Task: estimate the r2SCAN result for ZrAgRbTe3 [P21/m, No. 11].
Answer: ρ 5.54 g/cm3, decomposition energy (negative if stable) -10 meV per atom and cohesive energy E_c 3.65 eV per atom

Q: What does r2SCAN+rVV10 give for IrSr [Cmcm, No. 63]?
A: The ρ is 8.45 g/cm3, the decomposition energy (negative if stable) is 27 meV per atom, the cohesive energy E_c is 5.04 eV per atom and the DOS at the Fermi level is 0.44 per eV per atom.

Q: What does r2SCAN+rVV10 give for MgSc2O [P63/mmc, No. 194]?
A: The mean atomic volume is 17.3 Å^3/atom.

Task: estimate the r2SCAN+U result for Ba16Mn7TiO32 [C2/m].
Answer: formation energy -2.71 eV per atom

Task: estimate the an independent-particle absorption spectrum (r2SCAN, shifted to HSE06's gap) result for CdBeS2 [Pna21] (gap: HSE06, wavelength: 589, thickness: 500).
Answer: theoretical blueshift of the optical absorption onset from the electronic band gap 0.07 eV, index of refraction n for 589 nm light 2.38 and optical anisotropy Δn (589 nm) 0.060

Task: estimate the r2SCAN result for the (100) face of La3O3Se [C2/m, No. 12].
Answer: surface energy σ 0.45 J m⁻²

Q: What does derived from HSE06, and from the study of doping limits (r2SCAN+rVV10, against HSE06's band edges) give for CaBaTe2 [R-3m, No. 166]?
A: The energy difference between the n-type and p-type doping limits is 3.87 eV.

Q: What does HSE06 give for Al2MgB28 [P1, No. 1]?
A: The theoretical energy band gap is 1.38 eV.

Q: What does BEEF-vdW, on RPBE's structures give for the (010) surface of VNiAl [Cmcm]?
A: The BEEF-vdW hydrogen adsorption energy E_ads is -0.18 eV, the BEEF-vdW adsorption energy of OH is -0.69 eV and the BEEF-vdW adsorption energy difference E_ads(H) − E_ads(OH) is 0.52 eV.

Q: What does r2SCAN give for ScTa4C4 [I4/m] (remark: −2.17 eV on another face)?
A: The fluorine adsorption energy calculated with the r²SCAN functional is -1.704 eV.

Q: What does r2SCAN give for Al2NiGd [Cmcm, No. 63]?
A: The mean atomic volume is 18.0 Å^3/atom.

Task: estimate the r2SCAN result for the (101) face of Nb2Ta2C3 [C2/m, No. 12].
Answer: electron work function 3.78 eV

Task: estimate the r2SCAN result for PtLaCa [P4/mmm, No. 123].
Answer: modulus of rigidity 21 GPa and modulus of elasticity in tension 55 GPa

In the lab, NbAgK2S4 (Fddd) shows a volume of 27.62 Å³/atom (diffraction).
Task: estimate the r2SCAN+rVV10 result for NbAgK2S4 [Fddd, No. 70].
Answer: mean atomic volume 26.9 Å^3/atom

Q: What does HSE06 give for elpasolite GdNaCs2Br6?
A: The theoretical energy band gap is 5.28 eV.

Q: What does LDA give for the (010) face of Sc5As4Te [Immm, No. 71]?
A: The surface energy σ is 0.72 J m⁻².

Q: What does the study of doping limits (r2SCAN+rVV10, against HSE06's band edges) give for Te4O9 [R-3]?
A: The n-type pinning energy below the CBM is 0.56 eV and the p-type doping limit above the VBM is 1.01 eV.

Q: What does r2SCAN+rVV10 give for CuSiAsTe [R3m, No. 160]?
A: The formation energy is -0.01 eV per atom.

Q: What does r2SCAN give for Co2Ge (dicobalt germanide) [Pnma, No. 62]?
A: The formation energy is 0.01 eV per atom.

Q: What does r2SCAN+rVV10 give for a V_{Mn} (q = 0) center in MnAsS3 [C2/m, No. 12] (at the Mn-rich extreme)?
A: The formation energy E_f is 3.47 eV.

Task: estimate the HSE06 result for AgYSe2 [P212121, No. 19].
Answer: theoretical direct gap E_g^dir 1.99 eV

Q: What does r2SCAN give for HgMoHf2 [Fm-3m, No. 225]?
A: The magnetic moment is 0.00 μ_B/atom.

Task: estimate the the study of a defect (r2SCAN, along one configuration coordinate) result for an As_{S} center in AlCdCuS3 [Cm, No. 8].
Answer: full width at half maximum of the defect emission at 300 K 0.22 eV

Task: estimate the r2SCAN result for Sc2YS3 [P-3m1, No. 164].
Answer: mean atomic volume 18.8 Å^3/atom

Q: What does r2SCAN+rVV10 give for ZnSO4 [I-4]?
A: The magnetic moment is 0.00 μ_B/atom.

Task: estimate the HSE06 result for CdMg2Te3 [Cc, No. 9].
Answer: theoretical direct gap E_g^dir 2.71 eV and theoretical SOC-corrected band gap 2.42 eV

Q: What does r2SCAN+U give for CaMn23F48 [P1]?
A: The K_0 is 76 GPa.

Q: What does an optimally tuned hybrid (PBE-based) give for Ge3Si13 [P1, No. 1]?
A: The tuned amount of Fock exchange in the short range is 21.7 % and the position variance ⟨r²⟩ − ⟨r⟩² of the tuning Wannier function is 1.92 Å².

Q: What does QSGW with the vertex give for Al3LaO6 [C2/c, No. 15]?
A: The vertex-corrected QSGW band gap is 8.14 eV and the minimum direct band gap from QSGW with vertex corrections is 8.22 eV.

Q: What does r2SCAN give for FePt2Cu [P4/mmm]?
A: The largest local moment is 3.50 Bohr magnetons, the magnetic polarization J is 0.00 T, the absolute value of the spin polarization at E_F is 0.00 % and the lowest energy among non-FM spin configurations, referenced to FM is -142 meV per magnetic atom.

Task: estimate the PET-MAD, on structures that it relaxed and DFT didn't result for the (102) surface of famatinite Cu3SbS4 [I-42m] (remark: on (102), O next to Cu, H to S).
Answer: energy barrier for dissociating gaseous H2O on the surface from a machine learning force field (MLFF), with structures optimised by the same model 0.78 eV, ΔE‡(H2O* dissociation, MLIP//MLIP) 1.32 eV, H2O dissociation TS energy from a machine-learning potential on structures it optimized 0.782 eV and co-adsorption energy of neighbouring H2O fragments from a machine-learning interatomic potential at its own optimised geometries 0.66 eV

Q: What does r2SCAN give for Ti3SnO8 [P2]?
A: The electron polaron level depth (E_CBM − ε_pol) is 0.72 eV, the self-trapping energy of the electron polaron is 0.14 eV and the energy gain from electron self-localization on a metal or metalloid atom is 0.14 eV.